{"formula": "Pd3Ge", "sg": "Immm", "xc": "r2SCAN", "4d-projected electron count per Pd site in the occupied bands": 9.3, "EF-referenced center of mass of the occupied Pd 4d partial DOS [eV]": -2.93, "4s-projected electron count per Ge site in the occupied bands": 1.4, "EF-referenced center of mass of the occupied Ge 4s partial DOS [eV]": -9.42, "4p-projected electron count per Ge site in the occupied bands": 2.6, "EF-referenced center of mass of the occupied Ge 4p partial DOS [eV]": -4.45}
{"formula": "Pt3Pd", "sg": "Cmmm", "xc": "r2SCAN", "DOS at EF [per eV per atom]": 1.71}
{"formula": "Ga2Co4Mn2C", "sg": "I4/mmm", "xc": "r2SCAN", "bulk modulus B [GPa]": 200}
{"formula": "C24H24N6O8S2Zn", "sg": "P-1", "xc": "r2SCAN+rVV10", "bulk modulus B [GPa]": 29}
{"formula": "YPb2RbCl8", "sg": "P2/m", "xc": "r2SCAN+rVV10 shifted to the HSE06 gap", "principal refractive index at 589 nm (axis inclined 32° to c)": 1.84, "principal refractive index at 589 nm (32° from a)": 1.90, "RI at 589 nm (along b)": 1.91}
{"formula": "GaZnPdRh", "sg": "F-43m", "xc": "r2SCAN", "reflectivity at 450 nm [%]": 41, "reflectivity at 550 nm [%]": 49, "reflectivity at 633 nm [%]": 50, "reflectivity at 650 nm [%]": 49}
{"formula": "C9H6O3W", "sg": "P2_1/m", "xc": "r2SCAN+rVV10", "V/N [Å^3/atom]": 11.0, "measured": "volume 11.76 Å³/atom (208 K, diffraction)"}
{"formula": "ZrP2O7", "sg": "Pnnm", "xc": "r2SCAN", "electron band mass [mₑ]": 0.99}